Compound & Symmetry & System & Method & Remark & Calculated band gap [eV] & measured \\
\hline
ScIn2GaO6 & R3 & +2% biaxial strain in the (0001) plane & r²SCAN & - & 2.5 & - \\
cubic K3Sb & - & at 1 GPa & r²SCAN & - & 1.6 & K3Sb (cubic, Fm-3m): band gap = 1.4 eV (p-type) \\
GeSi2N4 & Cc & - & PBEsol & - & 3.2 & - \\
CuGaBr4 & P2/m & - & r²SCAN & - & 0.5 & - \\
rock-salt InN & Fm-3m & - & PBEsol & doubtful: the gap is so narrow that the bands may be crossed or inverted & 0.0 & InN (P63mc): band gap = 0.7 eV (photoluminescence) \\
Hf3Mo3C2N4 & P-3m1 & - & PBE & - & 0.0 & - \\
Ge5Si3 & R3m & +3% biaxial strain in the (0001) plane, other dimensions held & LDA & doubtful: the gap is so narrow that the bands may be crossed or inverted & 0.1 & - \\
Pd2GeSi & P4mm & - & PBEsol & - & 0.0 & - \\
ZrTiS3Se & P3m1 & - & LDA & - & 0.0 & - \\
PbGeSb2TeSe4 & Cm & - & HSE06@PBE & - & 0.4 & - \\
Sc3InAl2N6 & P4mm & +1.6% biaxial strain in the (001) plane & PBE & - & 0.5 & - \\
AlScInN3 & C2/m & C2 order with 57% unlike pairs & PBE & - & 1.9 & - \\
Hf3SiO8 & R-3 & - & GLLB-SC & - & 6.0 & - \\
Y2PbSnO6 & R-3 & on the lattice of La2PbSnO6 & HSEsol & - & 4.0 & - \\
beta-GaS & - & -1.6% biaxial strain in the (0001) plane & HSE06@PBE & - & 2.4 & unstrained GaS (layered hexagonal, P63/mmc): band gap = 2.52 eV (photoconductivity spectroscopy) \\
Al4GeSiS10 & Pmn2_1 & - & HSE06@PBE & - & 3.0 & - \\
NiV2O6 & P-1 & - & HSE06 & - & 2.8 & - \\
HfSnSeS3 & - & sheet, +0.8% uniaxial strain in its plane, at right angles to a shortest lattice vector & revPBE & - & 0.3 & - \\
Ca2H3NO6 & P-62m & - & r²SCAN & - & 3.4 & - \\
4H-SiC & - & +1.5% biaxial strain in the (0001) plane & PBEsol & - & 2.1 & unstrained SiC (4H, P63mc): band gap = 3.2 eV (indirect) \\
Zr3Si3N8 & P-6 & - & HSE06@PBE & - & 3.3 & - \\
TlAg3Se2 & C2/m & -2.4% biaxial strain in the (001) plane, other dimensions held & WC & - & 0.3 & - \\
Pb2ScTaS6 & C2/m & - & LDA & - & 0.6 & - \\
AgScNb2O7 & I-4m2 & at 2.5 GPa & HSE06+D3(BJ)-ATM & - & 1.9 & - \\
Cd4SSeTe2 & Pm & at 2 GPa & HSE06@PBE & - & 1.1 & - \\
BaAl2B2O7 & R32 & +1.5% biaxial strain in the (0001) plane & HSE06@PBE & - & 6.4 & unstrained BaAl2B2O7 (R32): optical gap = 6.19 eV \\
TaWC2 & P4/mmm & +1.2% biaxial strain in the (100) plane & PBE & - & 0.0 & - \\
SrCaTi2O6 & I-42m & at 6 GPa & HSEsol & - & 3.7 & - \\
Co2CuAl2 & R-3m & -3.6% biaxial strain in the (0001) plane, other dimensions held & PBE & - & 0.0 & - \\
RuFe2Pt & P4/mmm & - & SCAN & not the ground state & 0.0 & - \\
ZrSi5C6 & P3m1 & - & PBE & - & 0.7 & - \\
Ti4MoCN4 & Imm2 & +2.25% uniaxial strain along [010] & r²SCAN & - & 0.0 & - \\